With PBE, we obtain for ordered In0.5Ga0.5As0.5P0.5 in Pmc21 a volume of 24.9 Å³/atom.
Calculations on B4AlSbAs4 in Cm with PET-OMAD-S (machine-learned potential) yield a bulk modulus of 107 GPa.
With MACE-MPA-0 (machine-learned potential), we obtain for NbSi6C7 in R3m an elastic constant C44 of 109.7 GPa and a Poisson's ratio (Hill average) of 0.242.
With HSE06, we obtain for the (110) face of ordered Sc0.5Al0.5N in P4/mmm (6.5 Å slab) an ionization energy of 4.27 eV.
Calculations on the (110) face of MnZn in Pm-3m (6.2 Å slab) with PBEsol yield a work function of 4.76 eV.
Calculations on a two-dimensional structure of antimony telluride in R-3m (1L nanosheet) with LDA yield a mean electron effective mass of 0.09 m_e.
With r2SCAN, we obtain for In2Ga4AsSb5 in Pm (remark: doubtful) a density of states within about 0.4 eV of the Fermi level of 0.045 states/eV per atom.
When CuAlCr4S8 (F-43m) is measured, the ordered moment is 2.2 μB (for Cr, 2 K, powder neutron diffraction). With PBE, we obtain for CuAlCr4S8 in F-43m a largest spin moment on one atom of 2.899 μB.
Calculations on Al substituting for Si in TaSiC2 in P63mc (1 in 8) with LDA (remark: doubtful: it includes the strain energy of another functional's geometry) yield a substitution energy of -0.26 eV.
With vdW-DF-cx, we obtain for neutral V_S in Co3Sn2S2 in R-3m (28-atom host supercell) a net spin moment of the cell of 4 μB and a largest spin moment on one atom of 0.747 μB.
Calculations on Pb5SeTe4 in I4/mmm with PBEsol yield a volume of 32.5 Å³/atom.
Measurements on the (110) surface of Ta (Im-3m) find a work function of 4.74 eV (single crystal, (110) face, value recommended in a review of measurements). Calculations on the (110) face of body-centered cubic tantalum (9.3 Å slab) with LDA yield a work function of 5.03 eV.